PBE0@PBE run on NbNaN2 (space group R-3m) finished: theoretical minimum direct energy gap = 3.183 eV
PBE0@PBE run on GaAsP2S6 (space group R3), fixed GaAsP2Se6 cell finished: theoretical minimum direct energy gap = 2.479 eV
GW (G0W0@LDA) run on zirconium titanate (space group Cmmm), uniaxial strain ε = +3% along [001] finished: theoretical minimum direct energy gap = 3.837 eV [measured: unstrained ZrTiO4 (alloy, Pbcn): band gap 3.65 eV (diffuse reflectance at room temperature)]
HSE06 run on GeSSe, isolated sheet finished: theoretical minimum direct energy gap = 1.388 eV